r2SCAN meta-GGA predicts that CrCmO4Cl in No. 12 has a CBM effective mass of 3.10 m0.
HSE06 hybrid DFT predicts that fergusonite holmium orthoniobate (remark: 4f levels left out) has a calculated Eg of 5.2 eV. In the lab, HoNbO4 (C2/c) shows an optical gap of 4.93 eV (from a fit with excitons, not a Tauc plot, at room temperature, by diffuse reflectance, on a powder).
r2SCAN meta-GGA predicts that Ba2BiHfO6 in No. 87 has an ε″ (interband, 0.5 eV) of 0.00, an ε″ (interband, 0.75 eV) of 0.00, an ε″ (interband, 1 eV) of 0.00, an ε″ (interband, 1.25 eV) of 0.00, an ε″ (interband, 1.5 eV) of 0.00 and an ε″ (interband, 2 eV) of 0.91.
r2SCAN+rVV10 gives Rb6I2Br3 in C2/m an enthalpy of formation of -1.7 eV atom⁻¹.
r2SCAN meta-GGA predicts that Nb14RhSn in No. 65 has a real dielectric function ε1(633 nm) of -8.7 and an ε″(633 nm) of 26.
r2SCAN meta-GGA gives Nb8Fe2PdSb4 in I-42m an orbital-resolved DOS at EF for Nb 4d (eV⁻¹ per Nb atom) of 0.50, an orbital-resolved DOS at EF for Fe 3d (eV⁻¹ per Fe atom) of 0.65, an orbital-resolved DOS at EF for Pd 4d (eV⁻¹ per Pd atom) of 0.073, an orbital-resolved DOS at EF for Sb 5s (eV⁻¹ per Sb atom) of 0.005 and an orbital-resolved DOS at EF for Sb 5p (eV⁻¹ per Sb atom) of 0.054.
r2SCAN+rVV10 gives K2Cu2PuTe4 in C2/m an enthalpy of formation of -0.9 eV atom⁻¹.
r2SCAN meta-GGA predicts that Sr3Pt2Au2Ge4 in No. 71 has a mean atoms-in-molecules (AIM) basin volume for Sr of 18.9 Å^3, a mean atoms-in-molecules (AIM) basin volume for Pt of 23.6 Å^3, a mean atoms-in-molecules (AIM) basin volume for Au of 30.5 Å^3 and a mean atoms-in-molecules (AIM) basin volume for Ge of 21.4 Å^3.
r2SCAN+rVV10 gives Rb2KAlP2 in No. 72 a Rb 4p orbital occupancy per atom of 6.0, a band center ε_4p − E_VBM of occupied Rb states of -12.21 eV, a K 3p orbital occupancy per atom of 6.0, a band center ε_3p − E_VBM of occupied K states of -14.75 eV, an Al 3p orbital occupancy per atom of 1.9 and a P 3p orbital occupancy per atom of 4.5.
r2SCAN meta-GGA predicts that HfTi3As2P2 in No. 156 has a ħω_p (intraband, unscreened) of 2.64 eV, a lowest principal unscreened plasma frequency of 2.01 eV, an energy of the lowest-lying plasmon of 19.63 eV, a solar absorptivity of the opaque material of 47 %, a luminous transmittance T_lum for a 10 nm thin film of 27 % and a spectral extent of optical hyperbolicity of 0.00 eV.
r2SCAN meta-GGA predicts that Sb-121 Moessbauer spectrometry of Cu2MnSb in No. 123 has a Sb isomer shift relative to InSb of 1.16 mm/s, a Sb quadrupole interaction eQV_zz of -4.28 mm/s, a main component Vzz of the EFG tensor at Sb of 9.77 ×10²¹ V/m² and an asymmetry parameter η of the Sb EFG tensor of 0.00.
r2SCAN meta-GGA gives Nb6WIr in No. 38 a C11 of 318 GPa, a C12 of 146 GPa, a C13 of 196 GPa, a C22 of 365 GPa, a C23 of 141 GPa and a C33 of 325 GPa.